Simulation summary

Li3Sb (space group Fm-3m)
functional: RPBE
volume: 18.4 Å^3/atom
experiment: volume 17.75 Å³/atom (diffraction)

wurtzite ZnSe, under 2 GPa pressure
functional: PET-OMat-S (machine-learned potential)
volume: 22.9 Å^3/atom
experiment: ZnSe (P63mc) at ambient pressure: volume 22.39 Å³/atom (diffraction)

ordered HgSe0.75S0.25 (space group P-43m)
functional: DFT-PBEsol
volume: 28.1 Å^3/atom

BAlP2 (space group P3m1)
functional: DFT-PBEsol
volume: 15.8 Å^3/atom

TaAs (space group P-6m2)
functional: rev-vdW-DF2
volume: 17.4 Å^3/atom

zinc-blende SiC, under uniaxial strain of +1% in the [110] direction
functional: EDIP (force field)
volume: 10.4 Å^3/atom
experiment: unstrained SiC (F-43m): volume 10.35 Å³/atom (diffraction)

rock-salt BaS (space group Fm-3m), -1% (001) biaxial strain
functional: r2SCAN+D3(BJ)
volume: 32.3 Å^3/atom
experiment: unstrained BaS (Fm-3m): volume 32.58 Å³/atom (diffraction)

NiAs-type IrSn, -0.8% (0001) biaxial strain
functional: DFT-r2SCAN
volume: 19.2 Å^3/atom
experiment: unstrained IrSn (P63/mmc): volume 19.05 Å³/atom (diffraction)